According to HSE06, RbSb2 (C2/m) has a calculated band gap of 0.88 eV. According to r²SCAN+rVV10 shifted to the HSE06 gap, KNbOBr2Cl2 (C2) has a n (E ∥ b, λ = 589 nm) of 1.99, a principal index of refraction at λ = 589 nm with vibration direction 38° from c of 2.10 and a refractive index n at 23° from [100] (λ = 589 nm) of 2.33. According to HSE06, BaAu2GeSe2S2 (C2) has a calculated min. direct gap of 1.45 eV, a calculated band gap in the presence of spin-orbit coupling of 1.36 eV and a calculated lowest direct energy gap with spin–orbit effects of 1.41 eV. According to r2SCAN, Ca3PtSn3 (C2/m) has a density of states at the Fermi level with spin-orbit coupling of 0.28 per eV per atom. According to r2SCAN, TiPd4Zn2Ga (P4/mmm) has a calculated band gap of 0.00 eV. At the r2SCAN level, La2Rh4Ge3Si (P-4m2) shows an elastic tensor component C11 of 205 GPa, an elastic tensor component C12 of 106 GPa, an elastic tensor component C13 of 114 GPa, an elastic tensor component C33 of 198 GPa, an elastic tensor component C44 of 58.9 GPa and an elastic tensor component C66 of 39.5 GPa. According to r²SCAN+rVV10, Li2SrCaI6 (R3) has a principal EFG component V_zz at the Sr site of 0.93 ×10²¹ V/m², an EFG asymmetry (Sr) of 0.00, an unsigned quadrupole coupling constant (QCC) of Sr of 6.83 MHz, a Sr NQR frequency ν_NQR (highest line) of 1.14 MHz, a principal EFG component V_zz at the Ca site of 0.25 ×10²¹ V/m² and an EFG asymmetry (Ca) of 0.00. At the r2SCAN level, LaPd2Bi (P63/mmc) shows a density of states at the Fermi level with spin-orbit coupling of 0.47 per eV per atom. At the r2SCAN level, Ti5CrFe4 (P4/mmm) shows a shear modulus of 104 GPa, a Young's modulus of elasticity of 263 GPa, a Poisson ratio (ν) of 0.26, a density ρ of 6.56 g/cm³, a bulk modulus −V(∂P/∂V) of 184 GPa and an A_U of 0.27. According to r²SCAN+U, In2CrVO6 (R3) has an elastic tensor component C15 of -13.5 GPa. According to HSE06, RbSmS2 (R-3m) (remark: 4f levels left out) has a calculated min. direct gap of 3.72 eV. According to r2SCAN, AgIn2 (Fm-3m) has a mean atomic volume of 24.1 Å3/atom. In the lab, AgIn2 (I4/mcm) shows a volume of 22.17 Å³/atom (diffraction). According to r2SCAN, Y2Zn3Sn3 (Pmmm) has a real permittivity ε′ at 633 nm of -14 and an absorptive part ε_2 of the complex permittivity for 633 nm light of 28. At the r2SCAN level, MgRu6P4 (P-6m2) shows a Drude plasma energy ħΩ_p of 3.32 eV, an rms electron group velocity at E_F of 3.86 ×10⁵ m/s, a λ × ρ_0 of 17.8 ×10⁻¹⁶ Ω m², a min. plasma freq. of 2.75 eV, a maximum Drude plasma frequency of 4.23 eV and a ρ_0λ along the best axis of 10.7 ×10⁻¹⁶ Ω m². According to r2SCAN, HfVN (P4/nmm) has an Im ε_inter at ħω = 3 eV of 14 and an Im ε_inter at ħω = 5 eV of 8.0. According to r²SCAN+rVV10, KBaPSe4 (Pnma) has a calculated band gap of 1.44 eV.